Calculated properties

With DFT (r2SCAN), we obtain for YBrF in P4/nmm a lowest of the three principal plasma energies of 1.42 eV, a solar-weighted absorptance of a planar surface of 58 %, a quasi-static Q_LSPR (−ε_1/ε_2) at 1550 nm of 1.19, a spectral reflectance at 1550 nm of 63 % and a variation of reflectance R with polarisation at 1550 nm of 51 points.
Calculations on delafossite copper tantalum nitride with an independent-particle absorption spectrum (r²SCAN, shifted to HSE06's gap) yield an independent-particle electronic dielectric constant of 11.06, an independent-particle birefringence Δn in the long-wavelength limit of 0.254, a long-wavelength refractive index (IPA) of 3.33, a variation of the optical absorption onset with polarisation of 0.00 eV and a theoretical blueshift of the optical absorption onset from the electronic band gap of 0.22 eV.
Calculations on As1 Ni1 P1 in Cc, #9 with hybrid DFT (HSE06) yield a theoretical lowest direct bandgap of 1.47 eV.
With rev-vdW-DF2, we obtain for Sr3CaTl2N2 in Amm2 a mean atomic volume of 25 Å^3/atom.
With DFT (r2SCAN), we obtain for double perovskite Sr2CaUO6 a ρ_calc of 5.98 g/cc, an energy relative to competing phases of -18 meV/atom and an energy of cohesion of 6.21 eV/atom.
Calculations on Tl2MgSe2 (thallium magnesium selenide) in P-3m1, #164 with DFT (r2SCAN) yield a ρ_calc of 6.94 g/cc and an energy of cohesion of 3.01 eV/atom.
With r²SCAN+rVV10, we obtain for Li3BO3 in P63/m a ρ_calc of 1.81 g/cc, an energy relative to competing phases of 27 meV/atom and an energy of cohesion of 5.23 eV/atom.
With r²SCAN+rVV10, we obtain for BaMg2PdH8 (barium magnesium palladium hydride) in P-3m1, #164 a magnetic moment of 0.0 μB per atom.
When SrH2 (Pnma) is measured, the volume is 14.93 Å³/atom (293 K, diffraction). Calculations on SrH2 in P63/mmc with hybrid DFT (HSE06) yield a mean atomic volume of 14 Å^3/atom.
Calculations on Si2(CN2)N2 in Aea2 with an independent-particle absorption spectrum (r²SCAN+rVV10, shifted to HSE06's gap) yield a Δn at 589 nm of 0.489, a real part of the complex refractive index at 589 nm of 1.86 and a theoretical blueshift of the optical absorption onset from the electronic band gap of 0.26 eV.
With hybrid DFT (HSE06), we obtain for LiBiTi2O6 (lithium bismuth titanium oxide) in R3, #146 a static ε_r of 76.
With DFT (r2SCAN), we obtain for Ge2 N2 O1 in Pbcn, #60 a ρ_calc of 4.55 g/cc, an energy relative to competing phases of 16 meV/atom and an energy of cohesion of 4.68 eV/atom.
With r²SCAN+D4, we obtain for Br2 Ge1 La2 in P-3m1, #164 a magnetic moment of 0.0 μB per atom.
With r²SCAN+rVV10, we obtain for RbHf2Se6 (rubidium hafnium selenide) in Immm, #71 a ρ_calc of 6.70 g/cc, an energy relative to competing phases of 14 meV/atom, an energy of cohesion of 4.69 eV/atom and a DOS(E_F) of 0.07 per eV per atom.
With hybrid DFT (HSE06), we obtain for strontium nitride hydride (Sr2NH) in R-3m, #166 a mean atomic volume of 20 Å^3/atom.
As measured, LiNH2 (I-4) has a formation enthalpy of -182 kJ/mol (tetragonal, 298 K). With DFT (r2SCAN), we obtain for alpha-lithium amide in I-4, #82 a formation energy per atom of -0.6 eV/atom.